According to GGA-PBE, Sc substituting for Zr in ZrSiC2 (P63mc) (25% Sc) (remark: doubtful) has a net spin magnetic moment per cell of 0.394 μB and a maximum local spin moment of 0.177 μB.
At the HSE03 level, anhydrite (CaO$_{4}$S) shows a calculated largest energy gap near the Fermi level of 7.795 eV and a calculated gap between the highest occupied and lowest unoccupied levels of 7.795 eV.
According to LDA, a slab cut parallel to the (11$\bar{2}$0) plane of AlAs$_{3}$GaIn (about 8 Å thick (on the ordered crystal's own axes), with Sb for the outermost As) has an EA of 4.2 eV.
At the PBE0 level, CdMg$_{4}$Se$_{5}$ (#8) shows a calculated largest energy gap near the Fermi level of 3.363 eV and a calculated gap between the highest occupied and lowest unoccupied levels of 3.363 eV.
According to PBE+D3(BJ), a neutral Ga-on-S antisite in GaIn$_{3}$SSe$_{3}$ (#156) (32-atom cell) (remark: doubtful: the moment doesn't fit the electron count, so bands are partly filled on this k-mesh) has a net spin magnetic moment per cell of 0.556 μB and a maximum local spin moment of 0.069 μB.
According to HSE06@PBE, an atomically thin sheet of MoSe$_{4}$W (#12) (2 layers) has a calculated E$_{g}$ of 1.7 eV. Experiment gives Mo0.5W0.5Se2 (monolayer, P63/mmc) an optical gap of 1.65 eV (monolayer, 12 K, photoluminescence).
At the GGA-PBEsol level, the AsNb$_{2}$P(010) surface (#44) (8.5 Å film) shows a work function φ of 4.6 eV.
According to GFN1-xTB (tight binding), Nb-site Ta in Mo$_{3}$NbSe$_{8}$ (#187) (1 in 4) has a mean density of states in a window of roughly ±0.4 eV centred on E$_{F}$ of 0.262 states/eV per atom.
At the r²SCAN+D3(BJ) level, a neutral In-on-Se antisite in beta-InSe (32-atom cell) shows a mean radial displacement of the defect's first coordination shell (positive outward) of -0.066 angstrom and a greatest distance moved by any host atom of 0.074 angstrom.
At the PBE+D3(BJ) level, F$_{8}$I$_{3}$Sb (#2) shows a volume per atom of 22 Å^3/atom.
At the GGA-PBE level, the (010) surface of TiO2 (Pnma) (7.5 Å film) (remark: doubtful: it includes the strain energy of another functional's geometry) shows a surface energy per unit area of 0.3 J/m^2. Measurements on TiO2 (rutile, P42/mnm) find a mean surface energy of 2.2 J/m² (calorimetry).
At the GGA-PBE level, BaHfO$_{6}$SrTi (#216) shows a cell parameter a of 8.159 angstrom.